DFT results

| Compound | Space group | Case | Theory | Remark | Result | observed |
|---|---|---|---|---|---|---|
| tetragonal LaLuNb2O8 | I-4 | - | DFT-PBE | - | density 6.537 g/cm³; mean distance to the nearest neighbour 1.961 Å; lattice constant a 5.302 Å; lattice constant c 11.34 Å; mean distance from the Lu site to its 8 nearest neighbours 2.380 Å | - |
| orthorhombic Ba2Cu3O7Y | - | uniaxial strain ∥ [100]: +1% | DFT-r2SCAN | - | volume 13.3 Å³ per atom | unstrained Ba2Cu3O7Y (Pmmm): volume 13.24 Å³/atom (diffraction) |
| hexagonal GaPTa | P-62m | uniaxial strain ∥ [0001]: +0.5% | DFT-PBE | - | computed band gap 0.00 eV | - |
| rhombohedral Ge2HfN4 | R3m | - | DFT-HSE06 | - | computed smallest direct gap 2.197 eV | - |
| orthorhombic NbSbSe4 | Cmmm | - | PET-OMAD-S (machine-learned potential) | - | volume 26.2 Å³ per atom | - |
| SnSi | Pmma | - | PET-MAD-S 1.6 (machine-learned potential) | - | volume 27.0 Å³ per atom | - |
| hexagonal TaC (tantalum carbide) | P6_3/mmc | initialized in the wurtzite phase | DFT (LDA) | - | density of states within about 0.2 eV of the Fermi level 0.405 states/eV per atom; mean Fermi velocity 6.622 10⁵ m/s; shear modulus (Hill average) 108.4 GPa; Young's modulus (Hill average) 288.2 GPa; energy relative to the P-62m structure -314.3 meV/atom | TaC (B1, Fm-3m): shear modulus 220 GPa (300 K); TaC (Fm-3m): Young's modulus 560 GPa |
| D019 SnTi3 | P6_3/mmc | - | DFT (LDA) | - | formation energy -0.36 eV per atom | - |
| orthorhombic O4SnW | Pnna | +2% (100) biaxial strain | HSE06@PBE | - | computed band gap 1.99 eV | unstrained O4SnW (α (orthorhombic), Pnna): band gap 1.7 eV (indirect, approximate) |
| WMoTe4 | - | sheet, +0.8% biaxial strain in its plane | DFT-PBE | - | lowest optical phonon at the zone centre (negative if imaginary) 70.54 cm⁻¹ | - |
| Ga3V3N8 | P-6 | - | DFT-PBEsol | - | lattice constant a 8.137 Å; lattice constant c 3.135 Å; density 4.378 g/cm³; mean distance to the nearest neighbour 1.789 Å; shortest distance from V to its first shell of neighbours 1.731 Å; longest distance from V to its first shell of neighbours 1.864 Å | - |
| rhombohedral GdNb6Sn5 | R-3m | - | PBE+U | - | formation energy -0.31 eV per atom | - |
| trigonal ordered Ga0.5Al0.5N | P3m1 | +1% (0001) biaxial strain | HSE06@PBE | - | computed smallest direct gap 3.480 eV | - |
| monoclinic Bi2Ge2Te5 | Cm | uniaxial strain ∥ [100]: +0.75% | DFT-r2SCAN | - | lattice constant a 13.88 Å; lattice constant b 6.172 Å; lattice constant c 9.755 Å; density 6.601 g/cm³; mean distance to the nearest neighbour 2.849 Å; shortest distance from Bi to its first shell of neighbours 2.931 Å | unstrained Bi2Ge2Te5 (trigonal, P-3m1): density 7.17 g/cm³ (293 K, calculated from lattice parameters) |
| fluorite TiO2 | Fm-3m | - | DFT-HSE06 | - | computed band gap 2.50 eV | TiO2 (phase not stated): band gap 3.0 eV (298 K) |
| cubic Sn3Th | Pm-3m | same cell size and shape as ThRh3 | DFT-r2SCAN | - | mean distance to the nearest neighbour 2.901 Å; mean distance from the Sn site to its 12 nearest neighbours 2.901 Å | - |
| orthorhombic HfO12Pb4Sn2Zr | Amm2 | - | DFT-PBE | - | hole mass (harmonic mean over directions) 0.662 m_e | - |
| trigonal Ge2Sc2Se5 | P-3m1 | - | DFT-PBE | - | hole mass (harmonic mean over directions) 0.748 m_e | - |
| trigonal Ni5Pt3Si4 | P3m1 | +2.25% (10-10) biaxial strain | DFT-PBEsol | - | volume 12.6 Å³ per atom | - |
| gamma-germanium telluride | - | - | rev-vdW-DF2 | doubtful | computed smallest direct gap 0.411 eV | - |
| rhombohedral HfO6Pb2Zr | R3m | - | MACE-MPA-0 (machine-learned potential) | - | bulk modulus 126 GPa | - |
| monoclinic I2O5 (iodine pentoxide) | P2_1/c | +3% (010) biaxial strain | DFT-r2SCAN | - | computed smallest direct gap 3.279 eV | - |
| monoclinic O8TiV2W | Pm | - | TPSS | doubtful: it includes the strain energy of another functional's geometry | formation energy -2.44 eV per atom | - |
| orthorhombic Mo3Se4Te4W | Imm2 | ε_biax = +2.25% in the (010) plane, all other strains zero | DFT-PBE | - | electron effective mass 0.65 electron masses | - |